DFT results

When a neutral In monovacancy (site 3 of 4) in ordered MgIn<sub>4.5</sub>Ga<sub>0.5</sub> (space group P4/mmm) (24-atom cell, from the pure elements) is calculated with MACE-MPA-0 (machine-learned potential), the E<sub>f</sub> is 0.39 eV.
We ran HSE06 on Pd<sub>2</sub>Zn<sub>3</sub>Al<sub>2</sub> (space group C2/m) (remark: doubtful: it includes the strain energy of another functional's geometry) and found that its ΔH<sub>f</sub> is -0.57 eV atom⁻¹.
Measurements on VRuCoGa (alloy, Pm-3m) find a saturation moment per atom of 0.21 μB (5 K, VSM magnetisation isotherm up to 40 kOe). We ran r2SCAN on VRuCoGa (space group F-43m) and found that its total magnetic moment per atom is 0.25 μB/atom.
When Br substituting for I (next to 3 Mg) in Mg2VI6 (space group P-1) (1 in 24) is calculated with LDA (remark: doubtful: it includes the strain energy of another functional's geometry), the energy of substitution is -0.50 eV.
When Lu incorporated on the Y sublattice (next to 1 Sc, 8 Y and 4 Zn) in Y<sub>2</sub>ScZn (space group P4mm) (1 in 16) is calculated with r2SCAN, the lattice parameter along the a axis is 3.462 Å, the lattice parameter c is 8.633 Å, the average distance from the dopant site to its 13 nearest neighbors is 3.399 Å and the change in average atomic volume is -0.478 %.
We ran HSE06+D3(BJ) on a neutral Sb monovacancy (site 2 of 4) in Bi<sub>2</sub>Sb<sub>4</sub>Se<sub>4</sub>Te<sub>5</sub> (space group P1) (30-atom cell, from the pure elements) (remark: doubtful: it includes the strain energy of another functional's geometry) and found that its E<sub>f</sub> is 2.28 eV.
We ran v2-sregTM on YAgSi (space group Pnma) and found that its N(E) within ~0.4 eV of E<sub>F</sub> is 0.243 states/eV per atom.
When a neutral Cd monovacancy (site 2 of 4) in PbCd<sub>7</sub>S<sub>8</sub> (space group Amm2) (32-atom cell, from the pure elements) is calculated with r2SCAN, the E<sub>f</sub> is 3.09 eV.
We ran r2SCAN on a neutral Zn-on-Pt antisite (8-fold site) in La<sub>2</sub>Pt<sub>3</sub>Zn<sub>4</sub>In (space group P-4m2) (30-atom cell) and found that its avg. 1NN radial relaxation around the defect (+ outward, − inward) is 0.028 Å and its largest displacement of a host atom is 0.092 Å.
When Ga incorporated on the Ge sublattice in Sc<sub>2</sub>V<sub>2</sub>Ge<sub>2</sub>N (space group I4/mmm) (1 in 10) is calculated with HISS (remark: doubtful: the cells may be in different spin or electronic states, so their differences needn't come from the stated change), the N(E) within ~0.4 eV of E<sub>F</sub> is 0.459 states/eV per atom.
We ran r²SCAN+rVV10 on a neutral S monovacancy (site 2 of 3) in TiMn<sub>2</sub>S<sub>6</sub> (space group P-3m1) (36-atom cell) and found that its total magnetization of the cell is 25.96 μ_B and its largest on-site spin moment is 3.547 μ_B.
We ran LDA on V7Ir (space group Im-3m) and found that its N(E) within ~0.4 eV of E<sub>F</sub> is 1.191 states/eV per atom.
As measured, PbS (Fm-3m) has an ionisation energy of 5 eV (photoemission threshold). When the (11-20) surface plane of PbS (space group P6<sub>3</sub>/mmc) (4.1 Å film) is calculated with HSEsol, the IP is 5.28 eV.
When the (100) surface of Hf2Co2In (space group P4/mbm) (10.6 Å film) is calculated with HSEsol, the computed E<sub>gap</sub> is 0.00 eV.
When the (10-10) surface plane of Li<sub>2</sub>IrSi<sub>3</sub> (space group P6<sub>3</sub>/mmc) (8.6 Å film) is calculated with r2SCAN, the workfunction is 3.91 eV.
When the (110) surface of TiFeCoSn (space group F-43m) (4.2 Å film) is calculated with PBEsol+SOC (remark: doubtful), the N(E) within ~0.2 eV of E<sub>F</sub> is 1.343 states/eV per atom, the largest on-site spin moment is 1.800 μ_B and the highest atom-resolved orbital moment m<sub>L</sub> in absolute value is 0.088 μ_B.
When a (100)-oriented film of HfPd<sub>2</sub>Cu (about 8 Å thick ({110} on the underlying tetragonal axes), with Ni for the outermost Cu) is calculated with vdW-DF3-opt2, the workfunction is 4.59 eV.
We ran LDA on the (100) surface plane of SrAg<sub>2</sub>Bi<sub>2</sub> (space group P4/nmm) (9.5 Å film) and found that its workfunction is 3.86 eV.
When a neutral Ag monovacancy in Ag<sub>4</sub>Cu (space group C2/m) (30-atom cell) is calculated with r²SCAN-L, the N(E) within ~0.4 eV of E<sub>F</sub> is 0.277 states/eV per atom.
We ran LDA on Co substituting for Ir in CaIrP (space group P213) (1 in 8) and found that its N(E) within ~0.4 eV of E<sub>F</sub> is 0.263 states/eV per atom.
We ran PBEsol on the (11-20) surface plane of PdCu<sub>2</sub>Sn<sub>2</sub> (space group P-6m2) (6.6 Å film) and found that its surface formation energy is 0.85 J/m^2.
When W substituting for Sc (next to 3 C) in Sc8C3O (space group R-3m) (1 in 16) is calculated with HSE06, the N(E) within ~0.4 eV of E<sub>F</sub> is 0.437 states/eV per atom.
When a neutral Mg monovacancy (14-fold site) in Mg<sub>4</sub>Ag<sub>3</sub>Ge (space group R-3m) (32-atom cell) is calculated with HSE06, the N(E) within ~0.4 eV of E<sub>F</sub> is 0.245 states/eV per atom.
When a 2D sheet of ZrTi<sub>2</sub>Sn<sub>2</sub>S<sub>10</sub> (space group C2/m) (1 layer) is calculated with LDA, the direction-averaged hole mass m<sub>h</sub> (harmonic mean) is 0.303 m_0.
When undoped TeO3 (R-3c) is measured, the optical gap is 3.1 eV (at an unstated temperature, by diffuse reflectance). When a neutral O monovacancy in TeO<sub>3</sub> (space group P6<sub>3</sub>22) (48-atom cell) is calculated with PBEsol, the computed largest energy gap near the Fermi level is 0.319 eV and the computed energy of the lowest unoccupied state relative to the highest occupied state is 0.319 eV.
We ran HSE06 on P incorporated on the As sublattice (site 4 of 7) in Ga<sub>4</sub>Al<sub>3</sub>As<sub>7</sub> (space group Imm2) (1 in 14) and found that its energy of substitution is -0.06 eV.
We ran r2SCAN on Co incorporated on the Ca sublattice in scheelite-type CaMoO<sub>4</sub> (space group I4<sub>1</sub>/a) (10% Co) and found that its total magnetization of the cell is 3 μ_B and its largest on-site spin moment is 2.679 μ_B.
When a neutral Na monovacancy (site 1 of 2) in Na<sub>2</sub>PbMnBr<sub>6</sub> (space group R3) (30-atom cell) is calculated with HSE06, the computed largest energy gap near the Fermi level is 3.494 eV, the computed energy of the lowest unoccupied state relative to the highest occupied state is 0.000 eV, the total magnetization of the cell is 14 μ_B and the largest on-site spin moment is 4.557 μ_B.
When TaMoTe<sub>4</sub> (space group Pmn2<sub>1</sub>) is calculated with HSE06+D3(BJ), the N(E) within ~0.4 eV of E<sub>F</sub> is 0.321 states/eV per atom.
When a neutral Sr monovacancy in Ba<sub>2</sub>SrAg (space group R3m) (28-atom cell, from the pure elements) is calculated with MACE-MPA-0 (machine-learned potential), the E<sub>f</sub> is 0.87 eV.
When the (101) surface plane of Cr<sub>2</sub>Rh<sub>3</sub>Zn (space group P4/mmm) (5.7 Å film) is calculated with vdW-DF-C09 (remark: doubtful: it includes the strain energy of another functional's geometry), the surface formation energy is 2.75 J/m^2.
When a (100)-oriented film of Ca<sub>4</sub>GeS<sub>5</sub> (about 9 Å thick (on the ordered crystal's own axes), with Pb for the outermost Ca) is calculated with HSE06, the IP is 4.74 eV.